Simulation summary

Compound & Space group & Case & Method & Remark & Volume [A^3/atom] & measured \\
\hline
In5P2As2Sb & C2 & - & PBEsol+D3(BJ) & - & 27.2 & - \\
HfTaV$_{2}$O$_{6}$ & R3 & - & GGA-PBEsol & - & 10.9 & - \\
CaBPO5 & P3221 & - & LDA & - & 10.2 & volume = 10.65 Å³/atom (diffraction) \\
Cu4TiPbS4Se2 & Cm & - & PET-MAD-S 1.6 (machine-learned potential) & - & 20.7 & - \\
Pd7Al3 & C2/m & -0.8% biaxial strain in the (010) plane & MEAM (force field) & - & 13.7 & - \\
Si7C & Pm & +2% biaxial strain in the (100) plane & MACE-MPA-0 (machine-learned potential) & - & 18.3 & - \\
Sb$_{2}$SSe$_{2}$ & R3m & - & rVV10 & - & 27.2 & - \\
MnFe & Cmmm & +2.4% isotropic strain within the (010) plane & GGA-PBEsol & doubtful & 10.7 & - \\
Ti$_{10}$Mn$_{8}$FeMo & I4/mmm & - & MACE-MPA-0 (machine-learned potential) & - & 13.5 & - \\
tetragonal YC$_{2}$ & - & - & r²SCAN & - & 13.9 & volume = 13.95 Å³/atom (diffraction) \\
TiSeS4 & P2/m & -3.6% biaxial strain in the (100) plane & r²SCAN+D3(BJ) & - & 19.2 & - \\
InBi & P4/mmm & at a pressure of 2 GPa & PET-OMAD-S (machine-learned potential) & doubtful: it relaxed to a cell whose proportions differ from the given one's by over 8% & 27.3 & InBi (P4/nmm) at ambient pressure: volume = 29.88 Å³/atom (diffraction) \\